Calculated properties

PET-OMAD-S (machine-learned potential) gives NaLiLa2Se4 (P4/mmm) an atomic volume of 26.8 Å3/atom. PBE+D3(BJ) predicts that trigonal W3MoS7Se (P3m1, trigonal) (+1% biaxial strain parallel to (0001)) (remark: without LO-TO splitting) has a highest optical phonon frequency at Γ of 459 cm⁻¹. GGA-PBEsol gives tetragonal tungstia (WO3) (P4/nmm, tetragonal) (-1.5% biaxial strain parallel to (001)) a lattice parameter a of 5.257 Å, a lattice parameter c of 3.970 Å, a density of 7.016 g cm⁻³, an average nearest-neighbor distance of 1.821 Å, a minimum first-shell coordination distance d_min of O of 1.760 Å and a distance from O to its farthest first-shell neighbor of 1.882 Å. In experiments on unstrained WO3 (P21/c), the density is 7.16 g/cm³. In experiments on unstrained WO3 (α (tetragonal), P4/nmm), a = 5.25, c = 3.915 Å (phase stable 720 to 900 C). GGA-PBEsol predicts that Ga5P4As (R3m) (at 0.5 GPa) has an atomic volume of 20.5 Å3/atom. MACE-MPA-0 (machine-learned potential) predicts that hexagonal CaIn2 (P6_3/mmc, hexagonal) has an atomic volume of 27.2 Å3/atom. HSE06 hybrid DFT predicts that trigonal SrHg2As2 (P-3m1, trigonal) has a calculated band gap Eg of 0.00 eV. SevenNet-l3i5 (machine-learned potential) gives GeSi5C6 (P3m1) (-4.5% biaxial strain in the (0001) plane) an atomic volume of 10.0 Å3/atom. PW91 gives hexagonal Na3Cl2Br (P-6m2, hexagonal) a C13 of 12.32 GPa, a C33 of 56.22 GPa and a C44 of 5.06 GPa. revPBE+D3(BJ) gives rhombohedral RbLi6BiO6 (R-3m, rhombohedral) (at the lattice parameters of KLi6BiO6) a hole effective mass (harmonic mean over directions) of 1.730 m_0. r2SCAN meta-GGA gives TaRhCo2 (P4/mmm) a calculated band gap Eg of 0.00 eV. r2SCAN meta-GGA gives tetragonal erbium vanadate (ErVO4) (I-4m2, tetragonal) a total magnetic moment per atom of 0.50 μ_B/atom. r2SCAN meta-GGA predicts that monoclinic HfSnS4 (Pc, monoclinic) has a heat of formation of -0.97 eV atom⁻¹. GGA-PBEsol predicts that CsRbSnF6 (P3m1) (+1% biaxial strain in the (10-10) plane) has an electron effective mass m* of 0.66 m_0. MS2 gives rock-salt hafnium(III) nitride (Fm-3m, cubic) a C44 of 122.3 GPa, an isotropic Poisson ratio (VRH) of 0.261, a polycrystalline longitudinal sound velocity of 6.061 km/s, a vt (polycrystal) of 3.448 km/s and an elastic-constant Debye temperature TD of 507.6 K. As measured, it has a C44 of 150 GPa (295 K, neutron scattering), a Poisson's ratio of 0.25 (cubic) and a Debye temperature of 291 K (NaCl type, 298 K, diffraction, X-ray Debye-Waller factors). GGA-PBE predicts that anatase TiO2 (I41/amd) has an E − E_rutile of -27.54 meV/atom. PW91 predicts that KCuH2O2 (C2) (at 10 GPa) (remark: doubtful) has a hole effective mass (harmonic mean over directions) of 2.931 m_0. B3LYP gives trigonal MoWSSe3 (P3m1, trigonal) (uniaxially strained by -1.5% along [0001]) a calculated smallest valence-to-conduction band gap at the same k-point of 1.812 eV. GGA-PBEsol predicts that hexagonal Ga3V3N8 (P-6, hexagonal) (+2% biaxial strain parallel to (0001)) has a lattice parameter a of 8.300 Å, a lattice parameter c of 3.091 Å, a density of 4.268 g cm⁻³, an average nearest-neighbor distance of 1.803 Å, a minimum first-shell coordination distance d_min of Ga of 1.855 Å and a distance from Ga to its farthest first-shell neighbor of 2.019 Å. DFT-LDA predicts that tetragonal MgZnTe2 (P-4m2, tetragonal) has a heat of formation of -0.51 eV atom⁻¹. PET-OMat-S+D3(BJ) (machine-learned potential) predicts that cubic LiSrTiH6 (F-43m, cubic) has a heat of formation of -0.24 eV atom⁻¹. PBE+D3(BJ) predicts that monoclinic GaAl3N4 (Pm, monoclinic) (uniaxially strained by -2% along [100]) has an electron effective mass m* of 0.28 m_0. r2SCAN+rVV10 predicts that hexagonal B3N2P (P-6m2, hexagonal) has a lattice parameter a of 2.785 Å, a lattice parameter c of 20.37 Å, a density of 2.219 g cm⁻³ and an average nearest-neighbor distance of 1.608 Å. GGA-PBEsol predicts that HgZnAl6 (P4/mmm) (+2.4% biaxial strain in the (110) plane, other dimensions held) (remark: doubtful) has a total energy per atom referenced to zero strain of 10.15 meV/atom. PET-OMAD-S (machine-learned potential) predicts that tetragonal TaSi5Ge6 (P-4m2, tetragonal) has a lowest Γ-point phonon frequency excluding acoustic modes (imaginary reported as negative) of 16.46 cm⁻¹. GGA-PBEsol gives RuFe3Si4 (R3) (-1% biaxial strain in the (0001) plane) (remark: without LO-TO splitting) a highest optical phonon frequency at Γ of 479 cm⁻¹. GGA-PBE gives monoclinic zinc metasilicate (ZnSiO3) (C2/m, monoclinic) a bulk modulus B of 165 GPa. Experiment gives ZnSiO3 (ilmenite) a bulk modulus of 216 GPa (K' assumed 4, static compression XRD). r2SCAN meta-GGA gives tetragonal SnSi4Ge5 (I-4, tetragonal) (uniaxially strained by -1% along [100]) an atomic volume of 22.4 Å3/atom. PET-OMat-S (machine-learned potential) predicts that hexagonal MoFeCdAl9 (P-6m2, hexagonal) has a heat of formation of -0.06 eV atom⁻¹. SevenNet-l3i5 (machine-learned potential) predicts that GeTaCSn (P3m1) has a bulk modulus B of 95 GPa. GGA-PBE gives monoclinic hafnium titanate (HfTiO4) (Pc, monoclinic) (uniaxially strained by -0.5% along [100]) (remark: doubtful: the differences between the cells may be largely numerical noise or rounding) an electron effective mass m* of 2.06 m_0. GGA-PBE gives trigonal GeSi5 (P3m1, trigonal) an atomic volume of 20.9 Å3/atom. HSE06@PBE gives trigonal Na2PdC2 (P-3m1, trigonal) a calculated band gap Eg of 1.66 eV. As measured, Na2PdC2 (P-3m1) has a smallest direct gap of 2.09 eV (powder, diffuse reflectance).